First-principles data

Mn2Al intermetallic in Fd-3m, No. 227 | PBEsol | formation energy: -0.05 eV per atom
lithium nickel gallium oxide LiNi2Ga3O7 in C2/m, No. 12 | r²SCAN+U | formation energy: -1.31 eV per atom
gallium tin arsenide GaSn3As5 in P21, No. 4 | r²SCAN+rVV10 | formation energy: -0.13 eV per atom
CuMgOF2 in P1, No. 1 | r2SCAN | formation energy: -2.56 eV per atom
Ti4Mn2O in Fd-3m, no spin | r2SCAN | formation energy: -0.86 eV per atom
nickel sulfate in Cmcm, No. 63 | r²SCAN+U | formation energy: -1.52 eV per atom; vs measured: formation enthalpy -873 kJ/mol (powder, 298.15 K, calorimetry)
Ca2SnPF3 in R-3m | r2SCAN | formation energy: -2.92 eV per atom
chromium selenide Cr3Se4 in R-3, No. 148 | r2SCAN | formation energy: -0.72 eV per atom
FeInSn2 in Immm, no spin | r2SCAN | formation energy: 0.23 eV per atom
yttrium aluminum sulfide YAl3S6 in P2, No. 3 | r²SCAN+rVV10 | formation energy: -1.52 eV per atom
magnesium hafnium vanadium nitride MgHfVN3 in C2/m, No. 12 | r2SCAN | formation energy: -1.48 eV per atom
AuGaHfO3 in P21/c | r2SCAN | formation energy: -2.44 eV per atom
Fe3Co3Be2 in P4mm | revTPSS | formation energy: -0.11 eV per atom
barium scandium indium nitride Ba3ScInN4 in P21/m, No. 11 | r2SCAN | formation energy: -0.91 eV per atom
zirconium nitride fluoride in F-43m, No. 216 | r2SCAN | formation energy: -2.61 eV per atom
yttrium tantalum oxide Y2TaO5 in C2/m, No. 12 | r2SCAN | formation energy: -3.53 eV per atom
rutile vanadium dioxide | r2SCAN | formation energy: -2.62 eV per atom; vs measured: formation enthalpy -713 kJ/mol (tetragonal)
platinum aluminum germanide PtAl4Ge5 in P-1, No. 2 | r2SCAN | formation energy: -0.30 eV per atom
cadmium iridium oxide Cd3IrO6 in P2/c, No. 13 | r2SCAN | formation energy: -1.02 eV per atom
iron(III) selenide in R-3c, No. 167 | r2SCAN | formation energy: -0.31 eV per atom
thallium tin fluoride TlSnF3 in Cc, No. 9 | r2SCAN | formation energy: -2.24 eV per atom
indium hydroxide in R-3, No. 148 | r²SCAN+rVV10 | formation energy: -1.41 eV per atom; vs measured: In(OH)3 (Im-3): formation enthalpy -895 kJ/mol, or -1.33 eV/atom (298 K)
aluminum vanadium sulfide Al2V3S6 in P-31c, No. 163 | r2SCAN | formation energy: -1.20 eV per atom
Mn3Pd intermetallic in Pm-3n, No. 223 | r2SCAN | formation energy: -0.25 eV per atom
nickel indium antimonide NiIn2Sb3 in P2, No. 3 | r²SCAN+rVV10 | formation energy: -0.17 eV per atom
chromium tin telluride Cr2SnTe5 in P3, No. 143 | r²SCAN+rVV10 | formation energy: -0.34 eV per atom
LaMg2ScO5 in P21/c | r2SCAN | formation energy: -3.34 eV per atom
Bi2ZnFeTe5 in P-1 | r²SCAN+rVV10 | formation energy: -0.26 eV per atom
SrCaSi2F12 in P-42m | r2SCAN | formation energy: -3.76 eV per atom
Ir2Au3 intermetallic in P-3m1, No. 164 | r2SCAN | formation energy: 0.05 eV per atom
Hf2TiNbGa2 intermetallic in Pmc21, No. 26 | r2SCAN | formation energy: -0.42 eV per atom
Ag3CuTeS in P21, No. 4 | HSE06+D3 | formation energy: -0.09 eV per atom